DFT results

compound  symmetry  case  functional  remark  result  measured
ZnAu2Al  Cm  -  PBEsol  -  energy of formation -0.31 eV per atom  -
MnK2Cl5Br  #107  -  SCAN+rVV10  doubtful  hole mass (harmonic mean over directions) 1.324 m_e  -
CoCaNaH6  #216  -  LAK  -  volume 9.4 Å³ per atom  -
W3V2C2N3  #187  -  LDA  -  density of states within about 0.2 eV of the Fermi level 0.293 states/eV per atom  -
CClF3  Cmc21  at 4 GPa  r2SCAN+D3(BJ)  -  theoretical smallest direct gap 7.205 eV  -
YLuO3  #11  -  r2SCAN  -  volume 16.1 Å³ per atom  -
magnesium sulphide (MgS)  #186  -  HSE06  -  theoretical smallest direct gap 4.525 eV  -
YAg2RbCl6  #148  -  r2SCAN+SOC  -  volume 31.6 Å³ per atom  -
ZnCd2CaSe4  #160  at 1 GPa  HSE06  without LO-TO splitting  top optical phonon 262 cm⁻¹  -
Al2Ga2N3As  #156  at 10 GPa  LDA  -  density of states within about 0.2 eV of the Fermi level 0.207 states/eV per atom  -
AgNi3N  #221  biaxial ε∥ = -1.5%, (001) plane  PET-OMat-S (machine-learned potential)  -  volume 11.0 Å³ per atom  -
SbSO  I4/mmm  +2% uniaxial strain along [110]  PBEsol  -  volume 17.3 Å³ per atom  -
ZrMgTeO6  #149  biaxial ε∥ = +3%, (11-20) plane  PBEsol  -  volume 12.5 Å³ per atom  -
W2HfC2  #71  constrained to the TiW2C2 lattice  HSE06  -  theoretical band gap 0.00 eV  -
CuMnNi2  #15  -  PBEsol+SOC  not the ground state  net moment 1.11 μB per atom  -
ReWSSe3  #31  -  rVV10  -  bulk modulus 49 GPa  -
GaAlIn2B2N6  #1  at 4.5 GPa  r2SCAN  -  longest distance from Al to its first shell of neighbours 1.940 Å; change in volume -2.691 %  -
NaLaRuH6  F-43m  -  LAK  -  hole mass (harmonic mean over directions) 3.373 m_e  -
LaRh2Si2P  I4/mmm  -  r2SCAN  -  density 6.232 g/cm³; mean distance to the nearest neighbour 2.401 Å; lattice constant a 4.135 Å; lattice constant c 13.46 Å; mean distance from the P site to its 2 nearest neighbours 2.268 Å  -
Zn3HgS4  Amm2  -  r2SCAN  -  density 4.921 g/cm³; mean distance to the nearest neighbour 2.349 Å; lattice constant a 3.903 Å; lattice constant b 9.321 Å; lattice constant c 9.739 Å; mean distance from Zn to its 4 nearest neighbours 2.356 Å  -
hcp rhenium  -  -  PET-OMAD-S (machine-learned potential)  -  shear modulus (Hill average) 131.2 GPa; Young's modulus (Hill average) 347.6 GPa; elastic constant C11 509.2 GPa; elastic constant C12 254.3 GPa; elastic constant C13 237.6 GPa; elastic constant C33 502.3 GPa  shear modulus = 178 GPa (hexagonal), Young's modulus = 470 GPa (hcp), C11 = 644.5 GPa (hexagonal, single crystal, 293 K, ultrasonic), C12 = 275.3 GPa (hexagonal, single crystal, 298 K), C13 = 195.9 GPa (hexagonal, single crystal, 293 K, ultrasonic), C33 = 683.5 GPa (hexagonal, single crystal, 298 K)
L10 PtV  -  -  r2SCAN  -  lowest optical phonon at the zone centre (negative if imaginary) 171.2 cm⁻¹; mean linear thermal expansion coefficient at 300 K 8.115 10⁻⁶/K; thermal expansion coefficient across the c axis at 300 K 7.407 10⁻⁶/K; thermal expansion coefficient along the c axis at 300 K 9.532 10⁻⁶/K; mean Grüneisen parameter at 300 K 2.292  -
PbCsCO3F  #187  -  SevenNet-0 (machine-learned potential)  -  volume 18.7 Å³ per atom  volume = 18.35 Å³/atom (293 K, diffraction)
CsSr2NaCl6  #146  -  r2SCAN  without LO-TO splitting  top optical phonon 244 cm⁻¹  -
SnTi2  #194  at 12 GPa  r2SCAN  -  volume 16.7 Å³ per atom  SnTi2 (P63/mmc) at ambient pressure: volume = 17.81 Å³/atom (diffraction)
ZrCa6Se8  #225  biaxial ε∥ = +1.2%, (111) plane  r2SCAN+D3(BJ)-ATM  -  theoretical band gap 2.00 eV  -
ZnRh3CaSr  #160  -  rev-vdW-DF2  doubtful: it includes the strain energy of another functional's geometry  energy of mixing from Sr2Rh3Zn and Ca2Rh3Zn in the R-3m structure 8.740 meV/atom  -
SrPbHgO2ICl  Cm  -  optB88-vdW  -  theoretical band gap 2.50 eV  -
HgMg2Te3  #9  -  PBEsol+D3  -  volume 32.6 Å³ per atom  -
cubic perovskite strontium metasilicate  -  at 5 GPa  DD-r2SCANH  -  theoretical smallest direct gap 7.309 eV  -
Sn2Ge3S2Te3  #8  -0.5% [100] uniaxial strain  r2SCAN  without LO-TO splitting  top optical phonon 253 cm⁻¹  -
NiK2F2Br2  #12  -  r2SCAN+rVV10  -  net moment 0.29 μB per atom  -